First-principles data

With r²SCAN, we obtain for Sc4SiS2 (space group Cmcm) a calculated bandgap energy of 0.00 eV. With r²SCAN, we obtain for YbAuIn (space group P-62m) a calculated bandgap energy of 0.00 eV. With HSE, we obtain for K2PtS2 (space group Immm) a calculated bandgap energy of 2.41 eV. With HSE, we obtain for Ba3Y4O9 (space group R32) a calculated bandgap energy of 4.79 eV. Experiment gives Ba3Y4O9 (R3) a band gap of 5.59 eV (powder, diffuse reflectance). Calculations on RaIn2P2 (space group P63/mmc) with G0W0 with spin-orbit coupling yield a calculated bandgap energy of 0.53 eV. Calculations on Cu2B2Se3S (space group C2) with r²SCANh yield a calculated bandgap energy of 2.27 eV. With rev-vdW-DF2, we obtain for SrGaGe (space group P63/mmc) a calculated bandgap energy of 0.00 eV. Calculations on CsSmCdS3 (space group Cmcm) with HSE (remark: 4f levels left out) yield a calculated bandgap energy of 3.67 eV.